First-principles data

| Formula | Space group | System | observed | Theory | Remark | Result |
|---|---|---|---|---|---|---|
| monoclinic Ge3 Pt6 Si1 | C2/m, No. 12 | neutral Ge antisite on the Pt site (Ge(Pt)) (next to 3 Ge, 5 Pt and 2 Si), 30-atom cell, from the pure elements | - | BEEF-vdW | doubtful: it includes the strain energy of another functional's geometry | E_form 1.76 eV |
| tetragonal zirconium orthogermanate (ZrGeO4) | I41/amd, No. 141 | - | ZrGeO4 (I41/a): bulk modulus 238 GPa (high-pressure angle-dispersive powder X-ray diffraction) | GGA-PBEsol | - | incompressibility 208 GPa |
| Ag8P | I4/mmm | neutral H interstitial, 27-atom cell, Ag-rich | - | GGA-PBEsol | - | E_form 0.56 eV |
| tetragonal hafnium telluride Hf5Te4(101) surface | I4/m, No. 87 | 10.5 Å film | - | HSE06 | - | D(E) averaged from about 0.2 eV below to about 0.2 eV above E_F 0.429 states/eV per atom |
| hexagonal Mg-Y-Cu-Ga compound Mg3Y3Cu2Ga | P-62m, No. 189 | Zn replacing Mg (Zn(Mg)), 1 in 9 | - | r2SCAN+D3(BJ)-ATM | - | D(E) averaged from about 0.4 eV below to about 0.4 eV above E_F 0.612 states/eV per atom |
| cubic calcium fluorotitanate (CaTiF6) | Fm-3m, No. 225 | (110) slab, 11.6 Å film | - | LDA | - | valence band maximum below the vacuum level 8.99 eV |
| tetragonal Ge1 K2 Mg1 S4 | I-42m, No. 121 | - | - | SevenNet-l3i5 (machine-learned potential) | without LO-TO splitting | highest optical phonon frequency at Γ 374 1/cm |
| monoclinic Zr-Ni-Cu compound Zr2NiCu(010) surface | P21/m, No. 11 | 8.3 Å film | - | r²SCAN | - | average distance from each atom to its closest neighbor 2.556 Å; height difference between the highest and lowest nuclei in the film 6.350 Å; min. internuclear distance 2.515 Å |
| Rh4CuAl5 | P4/mmm | - | - | SevenNet-0 (machine-learned potential) | - | incompressibility 174 GPa |
| monoclinic Pb4 S1 Se4 Sn1 | C2/m, No. 12 | - | - | MACE-MPA-0 (machine-learned potential) | - | G_VRH 21.25 GPa; isotropic Young's modulus in the Voigt–Reuss–Hill (VRH) scheme 55.11 GPa; polycrystalline Poisson's ratio ν (Hill average) 0.296; longitudinal wave speed c_L in a polycrystal 3.154 km s⁻¹; polycrystalline transverse sound velocity 1.696 km s⁻¹; Debye temperature from elastic wave velocities 183.3 K |
| VSn2PtS7Te | Cm | - | - | LDA | - | D(E) averaged from about 0.4 eV below to about 0.4 eV above E_F 0.455 states/eV per atom; spin polarization P close to the Fermi level 37.84 %; highest spin magnetic moment among all atomic sites 1.139 μB |
| tetragonal Ba-Y-Bi compound BaYBi | I4/mmm, No. 139 | - | - | PET-OMAD-S (machine-learned potential) | - | G_VRH 17.40 GPa; isotropic Young's modulus in the Voigt–Reuss–Hill (VRH) scheme 44.00 GPa; stiffness matrix element C11 57.56 GPa; stiffness matrix element C12 16.80 GPa; stiffness matrix element C13 18.37 GPa; stiffness matrix element C33 58.23 GPa |